Simulation summary

Crystal & Space group & System & Functional & Remark & Result & measured \\
\hline
Al4AsSb3 & #121 & - & DFT-HSE06 & - & computed energy gap 1.67 eV & - \\
Zr3GaN2 & #194 & As_N defect, 1 out of 12 & DFT-r2SCAN & - & substitution energy E_sub 3.67 eV & - \\
TaNbW6 & Imm2 & (010) surface, 9.0 Å film & DFT-HSE06 & doubtful & WF 4.80 eV & - \\
ThCrS3 & Pnma & (001) surface, 8.8 Å film & DFT-PBEsol & not the ground state & net magnetic moment μ 0.64 μ_B/atom & - \\
CdSiP2 & #122 & Au_Cd defect, 1 out of 10 & PET-OMat-S (machine-learned potential) & - & substitution energy E_sub 0.51 eV & - \\
SrTi4O8 & #166 & Hf_Ti defect (site 1 of 2), 1 out of 8 & DFT-PBEsol & - & mean density of states in a window of roughly ±0.4 eV centred on E_F 0.585 states/eV per atom & - \\
SrS2 & #15 & neutral V_S defect, 24-site supercell & DFT-r2SCAN & - & computed widest gap in the density of states around E_F 1.747 eV; computed energy gap between occupied and unoccupied states 1.747 eV & SrS2 (C2/c): band gap = 2.47 eV (nanostructure, diffuse reflectance) \\
Hf4ZrFe5 & #123 & - & MACE-MPA-0 (machine-learned potential) & - & stiffness matrix element C44 67.80 GPa; Poisson's ratio ν_H in the Hill approximation 0.271; longitudinal wave speed c_L in a polycrystal 4.639 km/s; shear sound speed (polycrystalline) 2.601 km/s; Debye characteristic temperature from elastic data 345.6 K & - \\
MgSc4PtCu2 & R-3m & (10-10) surface, 4.0 Å film & HISS & - & computed energy gap 0.00 eV & - \\
MgTi5 & #187 & neutral V_Ti defect (site 2 of 3), 24-atom simulation cell, Ti-rich chemical potentials & DFT-HSE06 & doubtful: it includes the strain energy of another functional's geometry & energy of formation 2.81 eV & - \\
Y4N2S2Se & C2/m & - & DFT-r2SCAN & - & lattice constant a 12.99 Å; lattice constant b 3.854 Å; c-axis lattice parameter 10.02 Å & - \\
MoCuAl4 & I4/mmm & - & DFT-PBEsol & - & mean density of states in a window of roughly ±0.4 eV centred on E_F 0.180 states/eV per atom & - \\